Computed values

In the lab, BaTiO3 (Pm-3m) shows a volume of 12.89 Å³/atom (diffraction). vdW-DF-cx predicts that cubic BaTiO3 (space group Pm-3m) has a V/N of 12.7 Å3/atom. PBEsol predicts that monoclinic InAl₃Sb₂As₂ (space group C2) has a harmonic average of the effective mass of holes over crystal directions of 0.162 m0.